InRbO₂ (#166), in the unit cell of KInO₂
functional: HSE06
calculated smallest direct gap: 4.250 eV

TlKI₂ (#160), +1.5% uniaxial deformation along [112̄0]
functional: PBEsol
calculated smallest direct gap: 2.666 eV

Al₅P₂AsBi₂ (#5)
functional: optB86b-vdW
calculated smallest direct gap: 1.252 eV

ordered Mg₀.₅Zn₀.₅O (#59), biaxial ε_∥ = -1.5%, (100) plane
functional: B1WC
calculated smallest direct gap: 4.708 eV
experiment: Mg0.5Zn0.5O (alloy, P63mc): band gap = 4.5 eV (film)

Sr₂CAs₂BrI (#8)
functional: LDA
calculated smallest direct gap: 1.217 eV

ordered SrGaAlTe₀.₅S₃.₅ (#8), -2.4% uniaxial deformation along [100]
functional: PBEsol
calculated smallest direct gap: 2.633 eV

SnPb₅S₅Se (#156), +3.6% biaxial (0001) strain at constant perpendicular cell length
functional: TASK
remark: doubtful: a control may not isolate what it is meant to, or may not be quite as described
calculated smallest direct gap: 1.567 eV

bronze-phase TiO₂, +1.5% [001]/[010] shear strain
functional: mTASK
calculated smallest direct gap: 4.059 eV
experiment: unstrained TiO2 (anatase, I41/amd): smallest direct gap = 3.5 eV

ordered Mg₀.₈Hg₀.₂S₀.₂Te₀.₈ (#160), in the unit cell of Cd₄HgSTe₄
functional: HSE06
calculated smallest direct gap: 1.346 eV

ZnLi₂GeTe₂Se₂ (#1)
functional: B3LYP
calculated smallest direct gap: 2.704 eV

BiBa₂K₂Sb (#115), biaxial ε_∥ = -1.5%, (100) plane
functional: DSH
calculated smallest direct gap: 1.909 eV

Mg₂HgBeS₄ (#160)
functional: sX-LDA
calculated smallest direct gap: 1.909 eV